First-principles data

Within r²SCAN, In4NP3 (Pmm2) is found to have a volume per atom of 22.8 Å3/atom.
Zr8C4S (P-4m2, tetragonal) was studied in GGA-PBEsol, where its volume per atom equals 16.5 Å3/atom.
Within PET-OMat-S (machine-learned potential), MnNi5 (Cmmm, orthorhombic) is found to have a volume per atom of 11.1 Å3/atom.
ordered In0.5Ga2.5BN4 (R3m, rhombohedral) was studied in r²SCAN, where its volume per atom equals 10.6 Å3/atom.
Within PET-OMAD-S (machine-learned potential), GaAl5As6 (Pmm2) (+1.2% biaxial strain in the (001) plane) is found to have a volume per atom of 23.1 Å3/atom.
C3H6Cl6Si3 (P-1) (at 0.5 GPa) was studied in r²SCAN+D3(BJ), where its volume per atom equals 16.0 Å3/atom. As measured, C3H6Cl6Si3 (P-1) at ambient pressure has a volume of 17.37 Å³/atom (293 K, diffraction).
Within PET-OMat-S (machine-learned potential), Mg3Sb2O8 (Cmce) is found to have a volume per atom of 12.4 Å3/atom.
Ga2AlAs3 (I-4m2, tetragonal) (biaxially strained by +2.4% in the (001) plane) was studied in PET-OMat-S (machine-learned potential), where its volume per atom equals 24.3 Å3/atom.